## In2TeSe [P63mc]
PBEsol+D3 results
formation energy: -0.38 eV per atom

## tetragonal Ba3SiO5 [I4/mcm]
DFT-LDA results
remark: doubtful: it includes the strain energy of another functional's geometry
formation energy: -3.21 eV per atom

## orthorhombic In2GaP2As [Imm2]
MACE-MPA-0+D3(BJ) (machine-learned potential) results
formation energy: -0.24 eV per atom

## trigonal MgZn2Se3 [P3m1]
DFT-LDA results
remark: doubtful: it includes the strain energy of another functional's geometry
formation energy: -0.82 eV per atom

## MnFePdSi [F-43m]
MACE-MPA-0 (machine-learned potential) results
formation energy: -0.26 eV per atom

## SnGeSi2O8 [C2]
SevenNet-l3i5+D3(BJ) (machine-learned potential) results
formation energy: -2.11 eV per atom

## monoclinic HfSn2Se6 [C2/m]
PBE+D3(BJ) results
formation energy: -0.65 eV per atom

## Mo2Se3Te, sheet
PET-OMAD-S (machine-learned potential) results
formation energy: -0.58 eV per atom

## V2NbB2C [P-3m1]
RPBE results
formation energy: -0.46 eV per atom

## rhombohedral SnBiSbTe4 [R3m]
DFT-LDA results
remark: doubtful: it includes the strain energy of another functional's geometry
formation energy: -0.20 eV per atom

## HfZr3O8 [Immm]
DFT (PBE) results
formation energy: -3.39 eV per atom

## monoclinic ordered Hf0.5Ti0.5NBr0.25Cl0.75 [Pm]
DFT-LDA results
remark: doubtful: it includes the strain energy of another functional's geometry
formation energy: -1.95 eV per atom

## beta-Si3N4
LAK results
remark: doubtful: it includes the strain energy of another functional's geometry
formation energy: -1.28 eV per atom
lab value: formation enthalpy = -828 kJ/mol (powder, 298.15 K, fluorine combustion calorimetry)

## Mg4AsBrCl4 [Amm2]
DFT (PBEsol) results
formation energy: -1.42 eV per atom

## monoclinic Ti2Ni2PtSi [P2_1/m]
DFT (PBE) results
formation energy: -0.68 eV per atom

## monoclinic Ta2Nb4CN2 [C2]
PET-OMat-S (machine-learned potential) results
formation energy: -0.77 eV per atom

## rhombohedral CrF3 [R-3c]
DFT (r2SCAN) results
remark: doubtful
formation energy: -3.07 eV per atom
lab value: formation enthalpy = -265.2 kcal/mol (298 K)

## L12 PdCu3 [Pm-3m]
DFT (PBEsol) results
formation energy: -0.10 eV per atom

## rhombohedral Ti2CN [R-3m]
DFT (PBE) results
remark: doubtful: it includes the strain energy of another functional's geometry
formation energy: -1.33 eV per atom

## monoclinic ordered Mg0.8Zn0.2O [C2/m]
DFT (PBEsol) results
formation energy: -2.54 eV per atom

## tetragonal ordered Ba0.5Ca0.5H2GeO4 [I-4]
MACE-MPA-0 (machine-learned potential) results
formation energy: -1.96 eV per atom

## In3Al2AsSb4 [Cm]
DFT-LDA results
formation energy: -0.16 eV per atom

## monoclinic ordered MoS0.5Se0.75Te0.75 [Pm]
DFT-LDA results
remark: doubtful: it includes the strain energy of another functional's geometry
formation energy: -0.50 eV per atom

## trigonal Ca6As3Br2Cl [P31m]
DFT (PBEsol) results
formation energy: -1.59 eV per atom

## monoclinic MgInPO5 [P2_1/c]
MACE-MPA-0 (machine-learned potential) results
formation energy: -2.36 eV per atom

## trigonal Nb3VC2N2 [P3m1]
DFT (PBE) results
remark: doubtful: it includes the strain energy of another functional's geometry
formation energy: -0.66 eV per atom

## tetragonal YScN2 [P4/mmm]
DFT (PBE) results
formation energy: -1.74 eV per atom

## rhombohedral LiScS2 [R-3m]
optB88-vdW results
remark: doubtful: it includes the strain energy of another functional's geometry
formation energy: -2.09 eV per atom

## orthorhombic ZrP2 [Pnma]
DFT (PBE) results
remark: doubtful: it includes the strain energy of another functional's geometry
formation energy: -1.03 eV per atom

## monoclinic YCBr [C2/m], freestanding sheet, 1L
r²SCAN+rVV10 results
remark: doubtful: it includes the strain energy of another functional's geometry
formation energy: -1.41 eV per atom

## Mo3Al3Si2Ge [C2]
PET-OMat-S (machine-learned potential) results
formation energy: -0.35 eV per atom

## tetragonal LaGa6 [P4/nbm]
DFT (r2SCAN) results
remark: doubtful: it includes the strain energy of another functional's geometry
formation energy: -0.41 eV per atom